[DFT-PBEsol] Li2GaAlO4 in No. 12: electron effective mass m* = 0.47 m_0
[DFT-r2SCAN] PbCl2, nanosheet: electron effective mass m* = 0.44 m_0
[SCAN] MgCd2ZnO4 in No. 6: electron effective mass m* = 0.18 m_0
[DFT-r2SCAN] ordered Al0.25Ga0.75N in No. 156, uniaxial strain ε = -0.75% along [11-20] (remark: without LO-TO splitting): top zone-centre optical mode = 781 1/cm
[DFT-PBEsol] wurtzite CdTe in No. 186, at p = 1 GPa: volume change = -2.268 %
[PET-OMat-S (machine-learned potential)] Ga5AlN5Sb in No. 156 (remark: doubtful: the cell is unstable against strain in DFT): Voigt–Reuss–Hill shear modulus = 47.72 GPa, VRH Young's modulus = 123.3 GPa, C11 = 229.7 GPa, C12 = 80.65 GPa, C13 = 38.93 GPa, C33 = 146.5 GPa
[DFT-HSE06] BAs in No. 216, keeping the BP lattice: theoretical minimum direct band gap = 4.360 eV [experiment: unstrained BAs (F-43m): smallest direct gap = 4.12 eV (298 K, ellipsometry)]
[MACE-MPA-0 (machine-learned potential)] HfGeO4 in No. 65, uniaxial strain ε = +1.5% along [010]: mean atomic volume = 11.3 Å3/atom [experiment: unstrained HfGeO4 (I41/a): volume = 10.34 Å³/atom (diffraction)]